Computed values

Within LDA, β′-Cu4Ti is found to have a ΔEf of -0.10 eV/atom. Experiment gives Cu4Ti (Pnma) a formation enthalpy of -0.05731 eV/atom (calorimetry). ScHfZn4 (P4/mmm) was studied in PBEsol, where its ΔEf equals -0.21 eV/atom. Within AM05, the titanium gallium boride Ti2GaB3 (#44) (remark: doubtful: it includes the strain energy of another functional's geometry) is found to have a ΔEf of -0.63 eV/atom. Within r2SCAN+D3(BJ)+SOC, CuYCl4 (I-4) is found to have a ΔEf of -1.82 eV/atom. the indium tantalum telluride InTaTe4 (#13) was studied in HSE06, where its ΔEf equals -0.23 eV/atom. zinc silicate (#164) was studied in vdW-DF-cx (remark: doubtful: it includes the strain energy of another functional's geometry), where its ΔEf equals -2.05 eV/atom. When Zn2SiO4 (R-3) is measured, the formation enthalpy is -1636.7 kJ/mol (298 K). Within PET-OMat-S (machine-learned potential), CoNi3 (R-3m) is found to have a ΔEf of 0.00 eV/atom. CaLa2Li3 (P4/mmm) was studied in r2SCAN+SOC, where its ΔEf equals 0.09 eV/atom. GeIn2Te4 (#160) was studied in optB88-vdW, where its ΔEf equals -0.22 eV/atom. Within HSE06, intermetallic Sc2ZnAl (#123) is found to have a ΔEf of -0.47 eV/atom. SrCaCu2Ga2 (P-3m1) was studied in HSE06 (remark: doubtful: it includes the strain energy of another functional's geometry), where its ΔEf equals -0.27 eV/atom. Within PBEsol, intermetallic TiAu2Ga (#225) is found to have a ΔEf of -0.35 eV/atom. Within HSE06, the magnesium hafnium carbide MgHf2C (#194) (remark: doubtful: it includes the strain energy of another functional's geometry) is found to have a ΔEf of -0.55 eV/atom. Within TM, the gold tin antimonide AuSnSb2 (#65) is found to have a ΔEf of -0.04 eV/atom. HfCoNiSi2 (I-4m2) was studied in r2SCAN, where its ΔEf equals -0.73 eV/atom. BiSc6Sb3Te2 (#5) was studied in PBEsol (remark: doubtful: it relaxed to a cell whose proportions differ from the given one's by over 8%), where its ΔEf equals -1.04 eV/atom. PdTeSe (Pmn21) was studied in PBEsol, where its ΔEf equals -0.30 eV/atom. Within vdW-DF-cx, PbGeSi (#12) (remark: doubtful: it includes the strain energy of another functional's geometry) is found to have a ΔEf of 0.26 eV/atom. Within MS2, the lead indium oxide Pb2In2O5 (#123) (remark: doubtful: it includes the strain energy of another functional's geometry) is found to have a ΔEf of -1.12 eV/atom. intermetallic Sc4AgAl3 (#47) was studied in TPSS, where its ΔEf equals -0.41 eV/atom. Within r2SCAN+rVV10+SOC, Na2PbGeS4 (I-42m) is found to have a ΔEf of -0.90 eV/atom. Within PBEsol, Zn3MgSeTe3 (#160) is found to have a ΔEf of -0.59 eV/atom. Within SOGGA, Ag2GeSiS4 (#42) (remark: doubtful: it includes the strain energy of another functional's geometry) is found to have a ΔEf of -0.30 eV/atom. Within LDA, Ca3GeO (Imma) (remark: doubtful: it includes the strain energy of another functional's geometry) is found to have a ΔEf of -1.81 eV/atom. the lithium barium selenide Li2BaSe2 (#164) was studied in r2SCAN, where its ΔEf equals -1.79 eV/atom. IrNaSSe (#160) was studied in PBEsol, where its ΔEf equals -0.64 eV/atom. the ruthenium zinc aluminum germanide Ru4Zn2AlGe (#123) was studied in HSE06 (remark: doubtful: it includes the strain energy of another functional's geometry), where its ΔEf equals -0.28 eV/atom. C2Si3 (#8) was studied in vdW-DF-cx (remark: doubtful: it includes the strain energy of another functional's geometry), where its ΔEf equals 0.47 eV/atom. Within HSE06+D3(BJ), P2SSe2 (C2/m) is found to have a ΔEf of -0.03 eV/atom. intermetallic TaRh5 (#189) was studied in PET-MAD-S 1.6 (machine-learned potential), where its ΔEf equals -0.36 eV/atom. ilmenite (FeTiO3) was studied in PBEsol, where its ΔEf equals -2.27 eV/atom. Experiment gives FeTiO3 (R-3) a formation enthalpy of -295.55 kcal/mol (298 K). Within MACE-MPA-0 (machine-learned potential), intermetallic YPdZn2Al (#44) is found to have a ΔEf of -0.55 eV/atom.